First-principles data

Formula	Space group	System	lab value	Functional	Remark	Result
trigonal Cu$_{5}$Ag$_{4}$	No. 156	substitutional Mg on the Ag site (site 2 of 4), 25% Mg-doped	-	LAK	-	DOS within ~0.4 eV of E$_{F}$ 0.290 states/eV per atom
tetragonal AlWTi$_{2}$	No. 123	substitutional Ga on the Al site, on 1 of 8 sublattice sites	-	vdW-DF3-opt1	-	DOS within ~0.4 eV of E$_{F}$ 0.670 states/eV per atom
LaPd6Cu6	C2/m	neutral Pd vacancy (site 1 of 3), 26-atom cell	-	HSE12s	-	DOS within ~0.4 eV of E$_{F}$ 0.242 states/eV per atom
monoclinic Mn$_{2}$CoS$_{4}$	No. 12	-	-	DFT (PBEsol)	not the ground state	DOS within ~0.4 eV of E$_{F}$ 0.666 states/eV per atom; spin polarization ratio near the Fermi energy 2.60 %; Hill shear modulus 84.04 GPa; Hill-averaged Young's modulus 203.8 GPa; highest Gamma-point phonon wavenumber of the calculated cell 419.3 1/cm; largest atomic spin magnetic moment 1.337 μ_B
cubic Pt$_{3}$Co	No. 221	substitutional Mn on the Co site, on 1 of 8 sublattice sites	-	SOGGA	-	DOS within ~0.4 eV of E$_{F}$ 1.319 states/eV per atom; spin polarization ratio near the Fermi energy -42.31 %; total spin magnetic moment of the cell 24.23 μ_B; largest atomic spin magnetic moment 3.703 μ_B
D022 Al$_{3}$V	-	substitutional Hf on the vanadium site, on 1 of 9 sublattice sites	-	r²SCAN+rVV10	-	DOS within ~0.4 eV of E$_{F}$ 0.271 states/eV per atom
tetragonal RuVNb$_{4}$	No. 123	substitutional Pd on the Ru site, on 1 of 4 sublattice sites	-	SOGGA	-	DOS within ~0.4 eV of E$_{F}$ 0.958 states/eV per atom
Ba3SrAu4	Im-3m	neutral Sr vacancy, 32-atom cell	-	hybrid DFT (HSE06)	-	DOS within ~0.4 eV of E$_{F}$ 0.637 states/eV per atom
A15 Nb3Sn	Pm-3n	Ca substituting for Sn, 1 in 8	-	MS-B86bl	-	DOS within ~0.4 eV of E$_{F}$ 1.083 states/eV per atom
rhombohedral TlSc$_{3}$B	No. 166	substitutional Se on the B site, on 1 of 7 sublattice sites	-	hybrid DFT (HSE06)	-	DOS within ~0.4 eV of E$_{F}$ 0.498 states/eV per atom
trigonal Al$_{3}$N$_{2}$As	No. 156	neutral Al interstitial, periodic cell with 48 atoms	-	hybrid DFT (HSE06)	-	DOS within ~0.4 eV of E$_{F}$ 0.099 states/eV per atom
trigonal Sn$_{3}$Ge$_{7}$Si$_{2}$	No. 156	neutral Ge antisite on the Sn site (next to 1 Si and 3 Sn), periodic cell with 36 atoms	-	vdW-DF-cx	doubtful	DOS within ~0.4 eV of E$_{F}$ 0.131 states/eV per atom
orthorhombic La$_{3}$B$_{2}$N$_{4}$	No. 71	-	-	DFT (PBEsol)	-	DOS within ~0.4 eV of E$_{F}$ 0.175 states/eV per atom
SrZn3	C2/m	(100) surface, 6.1 Å film	-	DFT (r2SCAN)	-	DOS within ~0.4 eV of E$_{F}$ 0.576 states/eV per atom
cubic MnSb$_{2}$	No. 205	-	MnSb2 (Pnnm): ordered moment 2.7 μB (for Mn, 4 K, powder neutron diffraction)	DFT (r2SCAN)	-	DOS within ~0.4 eV of E$_{F}$ 0.373 states/eV per atom; spin polarization ratio near the Fermi energy 12.30 %; largest atomic spin magnetic moment 3.663 μ_B
tetragonal AuRh$_{3}$Y$_{4}$	No. 123	neutral Y antisite on the Rh site (site 2 of 2), periodic cell with 32 atoms	-	HSEsol	-	DOS within ~0.4 eV of E$_{F}$ 0.479 states/eV per atom
tetragonal Al$_{2}$La$_{3}$	No. 127	substitutional Ca on the La site (6-fold site), on 1 of 18 sublattice sites	-	SCAN+rVV10	-	DOS within ~0.4 eV of E$_{F}$ 1.111 states/eV per atom
rock salt ZrC	-	substitutional Mn on the Zr site, on 1 of 16 sublattice sites	-	hybrid DFT (HSE06)	-	DOS within ~0.4 eV of E$_{F}$ 0.105 states/eV per atom; spin polarization ratio near the Fermi energy 2.54 %; total spin magnetic moment of the cell 2.825 μ_B; largest atomic spin magnetic moment 3.478 μ_B
orthorhombic Al$_{8}$Cu$_{2}$IrRu	No. 21	-	-	r²SCAN+SOC	-	DOS within ~0.4 eV of E$_{F}$ 0.357 states/eV per atom
trigonal ordered Hf$_{0.2}$Ti$_{0.8}$Te$_{2}$	No. 164	neutral Ti vacancy (site 1 of 2), periodic cell with 45 atoms	-	rVV10	-	DOS within ~0.4 eV of E$_{F}$ 0.584 states/eV per atom
monoclinic ordered Ba$_{0.75}$Ca$_{0.25}$	No. 12	neutral Ba vacancy (site 1 of 3), periodic cell with 32 atoms	-	DFT (PBEsol)	-	DOS within ~0.4 eV of E$_{F}$ 1.757 states/eV per atom
rhombohedral Ag$_{3}$Mg$_{4}$	No. 148	neutral Ag vacancy, periodic cell with 28 atoms	-	HSE12s	doubtful	DOS within ~0.4 eV of E$_{F}$ 0.299 states/eV per atom
A15 Nb3Si	Pm-3n	-	-	hybrid DFT (HSE06)	-	DOS within ~0.4 eV of E$_{F}$ 0.884 states/eV per atom
Ti9Zn3C2N	P-3m1	-	-	DFT-LDA	-	DOS within ~0.4 eV of E$_{F}$ 0.654 states/eV per atom
tetragonal Al$_{2}$Mg$_{6}$Ba	No. 123	-	-	DFT-LDA	-	DOS within ~0.4 eV of E$_{F}$ 0.454 states/eV per atom
TaRhCu2	I-4m2	neutral Cu vacancy (site 1 of 2), 36-atom cell	-	HSE12s	-	DOS within ~0.4 eV of E$_{F}$ 0.348 states/eV per atom
monoclinic Ni$_{4}$MoTiSi$_{9}$	No. 8	-	-	optPBE-vdW	-	DOS within ~0.4 eV of E$_{F}$ 0.433 states/eV per atom
MgTaRh2	I4/mmm	neutral Mg vacancy, 32-atom cell	-	hybrid DFT (HSE06)	-	DOS within ~0.4 eV of E$_{F}$ 0.286 states/eV per atom
tetragonal Al$_{3}$NiRhRu	No. 99	substitutional Pb on the Al site (next to 6 Al, 4 Ni and 4 Ru), 8.33% Pb-doped	-	DFT-LDA	-	DOS within ~0.4 eV of E$_{F}$ 0.329 states/eV per atom
Sr2Cu4ZnSi3	P-4m2	neutral Cu interstitial, 30-atom cell	-	DFT (r2SCAN)	-	DOS within ~0.4 eV of E$_{F}$ 0.365 states/eV per atom
orthorhombic CoSc$_{2}$As	No. 38	-	-	DFT (PBEsol)	-	DOS within ~0.4 eV of E$_{F}$ 0.739 states/eV per atom; Hill shear modulus 57.03 GPa; Hill-averaged Young's modulus 146.3 GPa; ν (Hill average) 0.283; longitudinal wave velocity of the polycrystalline aggregate 5.843 km/s; speed of sound (shear waves, polycrystal) 3.216 km/s
cubic InZr$_{7}$	No. 225	-	-	hybrid DFT (HSE06)	-	DOS within ~0.4 eV of E$_{F}$ 1.051 states/eV per atom